{"formula": "ordered Zr₀.₂₅Ti₀.₇₅Si₂", "sg": "C222, orthorhombic", "case": "+2% [100] uniaxial strain", "xc": "PET-OMat-S (machine-learned potential)", "mean atomic volume [Å³ per atom]": 15.1}
{"formula": "CoTiAl", "sg": "I4mm, tetragonal", "xc": "DFT (PBEsol)", "formation enthalpy [eV per atom]": -0.47}
{"formula": "Nb₃V₃SnGe", "sg": "Pmm2, orthorhombic", "xc": "DFT (PBE)", "a [angstrom]": 5.091, "lattice parameter b [angstrom]": 5.135, "lattice constant c [angstrom]": 4.997, "density ρ [g/cm^3]": 7.917, "avg. NN distance rNN [angstrom]": 2.529, "min. Sn–1NN distance [angstrom]": 2.828}
{"formula": "ordered Hf₀.₅Ti₀.₅Se₃", "case": "two-dimensional structure", "xc": "DFT (PBEsol)", "avg. NN distance rNN [angstrom]": 2.525, "thickness between the outermost atoms [angstrom]": 6.035, "a [angstrom]": 3.590, "lattice parameter b [angstrom]": 5.265, "average first-shell bond length around the Se site [angstrom]": 2.621}
{"formula": "Hf2SSe3", "sg": "Cm", "xc": "rev-vdW-DF2", "avg. NN distance at the Hf site (6 neighbors) [angstrom]": 2.641}
{"formula": "TiRuO₄", "sg": "P2₁/c, monoclinic", "case": "10 GPa", "xc": "DFT (PBEsol)", "mean atomic volume [Å³ per atom]": 9.2}
{"formula": "CsCl-type CoTi", "xc": "DFT (r2SCAN)", "bulk modulus K [GPa]": 160, "observed": "bulk modulus 154 GPa"}
{"formula": "MgGe₂ZrO₅", "sg": "P3m1, trigonal", "xc": "r2SCAN+rVV10", "me* [m0]": 0.68}
{"formula": "W₄GaS₈", "sg": "F4̄3m, cubic", "case": "(001) biaxial strain, ε = +0.75%", "xc": "GFN1-xTB (tight binding)", "strain energy per atom [meV/atom]": -1.799, "average in-plane normal stress (+ tensile, − compressive) [GPa]": 0.505}
{"formula": "BaCd", "sg": "Pm3̄m, cubic", "xc": "DFT (PBE)", "mean atomic volume [Å³ per atom]": 38.2}
{"formula": "Zr₂Ti₂CoPt", "sg": "C2/m, monoclinic", "xc": "DFT (PBE)", "calculated E_gap [eV]": 0.00}
{"formula": "ScAl2", "sg": "Fd-3m", "case": "on the lattice of YAl2", "xc": "revPBE", "calculated E_gap [eV]": 0.00, "observed": "unstrained ScAl2 (C15 (Cu2Mg type), Fd-3m): band gap 0 eV (a metal, no gap)"}